| Crystal | Space group | System | Functional | Result | observed |
|---|---|---|---|---|---|
| tetragonal MoZn2YO6 | #86 | - | r2SCAN | cell volume per atom 11.1 Å³ per atom | - |
| orthorhombic TiGaAsO6 | #33 | - | r2SCAN+rVV10 | calculated minimum direct band gap 2.54 eV | - |
| tetragonal IrFe2MnB2(110) | #109 | - | r2SCAN | surface energy γ 2.23 J/m^2 | - |
| cubic GaPtTa | #216 | - | r2SCAN | enthalpy of formation -0.69 eV atom⁻¹ | - |
| monoclinic NiMgGe3As4 | #4 | - | r2SCAN+rVV10 | enthalpy of formation 0.01 eV atom⁻¹ | - |
| trigonal Fe4MnBaO8 | #162 | - | HSE06 | enthalpy of formation -1.98 eV atom⁻¹ | - |
| orthorhombic Ba2Sb2O5 | #62 | - | r2SCAN | enthalpy of formation -2.28 eV atom⁻¹ | - |
| orthorhombic ZrMn3S5 | #47 | - | r2SCAN+rVV10 | calculated density 3.87 g cm⁻³; ΔE vs. competing phases 229 meV atom⁻¹; E_coh per atom 4.63 eV atom⁻¹; D(E_F) 0.18 per eV per atom | - |
| triclinic V2OCl4 | #2 | - | r2SCAN+U+rVV10 | enthalpy of formation -1.62 eV atom⁻¹ | - |
| orthorhombic zinc aluminum selenide (ZnAl2Se4) | #74 | - | r2SCAN | cell volume per atom 20.7 Å³ per atom | ZnAl2Se4 (I-4): volume 23.58 Å³/atom (diffraction) |
| orthorhombic Nb2TaLiN4 | #60 | - | G₀W₀@HSE06 with spin-orbit coupling | signed inversion gap at the G0W0 level (negative when bands are inverted) 0.53 eV; energy margin of the topological classification (G0W0) 0.53 eV; persistent inversion energy in the single-shot GW approximation 0.53 eV | - |
| cubic Ni4CoHf | #216 | - | r2SCAN | calculated density 10.70 g cm⁻³; ΔE vs. competing phases 51 meV atom⁻¹; E_coh per atom 5.24 eV atom⁻¹; D(E_F) 0.60 per eV per atom | - |
| orthorhombic PtNiSc | #62 | - | r2SCAN | net magnetic moment μ 0.12 Bohr magnetons per atom | - |
| monoclinic RuCo4Li4Si | #10 | double counting: fixed, bands: r2scan, kelvin: 600 | r2SCAN+DMFT at 600 K with a fixed double counting | percentage of magnetic-ion-derived states at the poorer edge of the DMFT gap E_g, reported as 0 if E_g is zero or set by a wide band 0.00 % | - |
| ThRu3B2 | P6/mmm | - | r2SCAN | G 110 GPa; Young modulus 286 GPa | - |
| triclinic C14H6N6Se | #1 | - | r2SCAN+D4 | net magnetic moment μ 0.00 Bohr magnetons per atom | - |